First-principles data

r²SCAN gives Cu$_{2}$NaSi [R$\bar{3}$m] a formation energy per atom of -0.1 eV per atom.
GGA-PBE predicts that Sn$_{2}$Rh$_{3}$Ru$_{3}$B [P$\bar{6}$2m] has a formation energy per atom of -0.1 eV per atom.
vdW-DF-cx predicts that Bi4Re2O13 [P21] has a formation energy per atom of -1.5 eV per atom.
r²SCAN+rVV10 gives CrNbSc$_{2}$C$_{3}$ [Cmcm] a formation energy per atom of -0.6 eV per atom.
r²SCAN+rVV10 gives HfSeIBr [Pnma] a formation energy per atom of -1.4 eV per atom.
r²SCAN predicts that VRbNF$_{3}$ [P4mm] has a formation energy per atom of -2.4 eV per atom.
r²SCAN+rVV10 gives AgLaSb$_{2}$ [P4/nmm] a formation energy per atom of -0.9 eV per atom.
GGA-PBEsol predicts that CsCdSb(SO4)3 [P63] has a formation energy per atom of -1.5 eV per atom.
r²SCAN gives K2PtH6 [Fm-3m] a formation energy per atom of -0.5 eV per atom.
r²SCAN+rVV10 gives CsAgO2 [Cmcm] a formation energy per atom of -0.8 eV per atom.
r²SCAN+rVV10 gives Zn2P2Se6 [C2/m] a formation energy per atom of -0.4 eV per atom.
r²SCAN+rVV10 predicts that TlInCl2 [P21/m] has a formation energy per atom of -1.1 eV per atom.
r²SCAN+rVV10 gives Li$_{2}$GeTe$_{2}$ [P$\bar{3}$m1] a formation energy per atom of -0.7 eV per atom.
r²SCAN gives Sc$_{4}$GeAs$_{3}$ [Pm$\bar{3}$m] a formation energy per atom of -1.3 eV per atom.
HSE06 gives thortveitite-type magnesium pyroarsenate a formation energy per atom of -1.9 eV per atom.
HSE06+D3 predicts that Cs2AgBiCl6 double perovskite [Fm-3m] has a formation energy per atom of -1.6 eV per atom.
r²SCAN+rVV10 gives Pd5Tl2Se2 [P4/mmm] a formation energy per atom of -0.3 eV per atom.
r²SCAN predicts that tantalum dihydride [Fm$\bar{3}$m] (NSP calculation) has a formation energy per atom of -0.1 eV per atom.
r²SCAN predicts that GaZn$_{2}$Cu$_{2}$Li [P$\bar{3}$m1] has a formation energy per atom of -0.2 eV per atom.
r²SCAN gives Al$_{2}$CuSbSe$_{2}$ [Cmc2$_{1}$] a formation energy per atom of -0.5 eV per atom.
GGA-PBEsol predicts that AlCu [Pm$\bar{3}$m] has a formation energy per atom of -0.2 eV per atom. Experimentally, AlCu (C2/m) has a formation enthalpy of -9.8 kcal/mol (298 K).
r²SCAN gives SnPbLi$_{2}$ [I4/mmm] a formation energy per atom of -0.3 eV per atom.
r²SCAN+rVV10 predicts that BaAu2Bi2 [P4/nmm] has a formation energy per atom of -0.6 eV per atom.
r²SCAN predicts that In$_{4}$Sr$_{11}$ [Pm$\bar{3}$m] (NSP calculation) has a formation energy per atom of -0.3 eV per atom.
r²SCAN+rVV10 predicts that YPoSe [Immm] has a formation energy per atom of -1.5 eV per atom.
r²SCAN+U predicts that MgCr2O4 [Cmcm] has a formation energy per atom of -2.5 eV per atom. Experimentally, MgCr2O4 (Fd-3m) has a formation enthalpy of -1778 kJ/mol (298 K, Kubaschewski's thermochemical tables).
optB86b-vdW gives In$_{2}$RbBrCl$_{2}$ [Immm] a formation energy per atom of -1.2 eV per atom.
GGA-PBEsol predicts that Li2Sn4Sb3 [R-3m] has a formation energy per atom of -0.1 eV per atom.
r²SCAN gives Bi$_{2}$TeS$_{2}$ [P3m1] a formation energy per atom of -0.4 eV per atom.
r²SCAN gives sodium hexafluoroantimonate [R$\bar{3}$] a formation energy per atom of -2.7 eV per atom. When NaSbF6 (Fm-3m) is measured, the formation enthalpy is -2060 kJ/mol (298 K).
r²SCAN predicts that Sc3SbO7 [R-3c] has a formation energy per atom of -3.0 eV per atom.
r²SCAN gives Al$_{2}$LaCaSi$_{2}$ [P$\bar{6}$m2] a formation energy per atom of -0.6 eV per atom.